DFT results

## tetragonal ordered Sn₀.₃₇₅Ge₀.₆₂₅ (P4̄m2, no. 115)
LDA results
mean density of states in a window of roughly ±0.2 eV centred on E_F: 0.075 states/eV per atom

## rhombohedral Ti₃Mo₃IrCu (R3, no. 146)
r²SCAN results
resistivity ρ at 300 K: 92.2 μΩ cm

## Sc2AgAl (Cmcm), on the lattice of Sc2AgZn
r²SCAN results
mean density of states in a window of roughly ±0.2 eV centred on E_F: 0.669 states/eV per atom

## monoclinic InGa₆P₄Sb₃ (Cm, no. 8)
r²SCAN results
mean atomic volume: 24.3 Å³ per atom

## cubic CuZn₃Te₄ (P4̄3m, no. 215), (110) biaxial strain, ε = +2%
TM results
calculated energy band gap: 0.00 eV

## rhombohedral ordered Cd₀.₈Hg₀.₂Te (R3m, no. 160), [112̄0]–[0001] shear strain: +3%
Stillinger-Weber (force field) results
remark: without LO-TO splitting
highest phonon wavenumber at q = 0 (without LO–TO splitting): 203 cm-1

## orthorhombic K₂AuP (Cmcm, no. 63)
GGA-PBEsol results
cell parameter a: 9.732 Å
b lattice parameter: 7.373 Å
c-axis length: 6.084 Å
density: 4.658 g cm⁻³
mean nearest-neighbour (NN) spacing: 2.835 Å
measured: a = 9.787, b = 7.395, c = 6.168 Å (diffraction, on the paper's own axes)

## orthorhombic VRuPtAu (Pmmm, no. 47)
r²SCAN results
remark: doubtful
cell parameter a: 3.813 Å
b lattice parameter: 3.869 Å
c-axis length: 4.046 Å
density: 15.13 g cm⁻³
mean nearest-neighbour (NN) spacing: 2.716 Å
distance from vanadium to the closest atom in its first coordination shell: 2.716 Å